Calculated properties

| Formula | Symmetry | Case | Theory | Remark | Theoretical E_gap [eV] | experimental value |
|---|---|---|---|---|---|---|
| La2Ag2SiZn | P3m1 | - | optB88-vdW | - | 0.0 | - |
| Ag₂ZnAsS₄ | No. 121 | - | HSE06 hybrid DFT | - | 0.0 | - |
| Ga₂AlInAs₃Sb | No. 8 | (100) in-plane biaxial strain of -1% | HSEsol+SOC | - | 1.0 | - |
| Zn₆S₂TeSe₃ | No. 1 | +1.5% uniaxial deformation along [001], cell otherwise fixed | HSE06 hybrid DFT | - | 2.4 | - |
| Ir₂SOCl₂ | No. 6 | - | HSE06+D3 | - | 2.4 | - |
| In5NP2As2 | R3m | - | r²SCAN50 | - | 1.4 | - |
| Hg3ZnS2Te2 | Pmm2 | - | HSE06 hybrid DFT | - | 0.2 | - |
| Pb₄CGe₃ | No. 38 | - | HSE06 hybrid DFT | - | 0.0 | - |
| Mn₃Pd | No. 221 | - | optB86b-vdW | - | 0.0 | - |
| magnesite (magnesium carbonate) | - | - | ωB97X | - | 12.6 | - |
| SrCa₂NAs | No. 123 | - | HSE06 hybrid DFT | - | 1.1 | - |
| Sb2SSe2 | C2/m | - | HSE06+D3(BJ) | doubtful: the gap is so narrow that the bands may be crossed or inverted | 0.0 | Sb2SSe2 (alloy, Pnma): band gap = 1.25 eV (nanostructure, optical absorption) |
| boron nitride (BN) | No. 42 | - | evGW0@r²SCAN | - | 5.3 | BN (hexagonal, P63/mmc): band gap = 5.8 eV (direct) |
| β-MoGe2 | I4/mmm | -1.6% uniaxial strain along [001] | HSE06 hybrid DFT | - | 0.0 | unstrained MoGe2 (phase not stated): band gap = 0 eV (metallic, no gap) |
| Cs₂Pd₂PtSe₄ | No. 69 | +1.5% biaxial strain in (010), no Poisson relaxation | DFT (PBEsol) | - | 1.1 | - |
| LuMgNO | No. 123 | (110) in-plane biaxial strain of +1% | r²SCAN50 | - | 5.0 | - |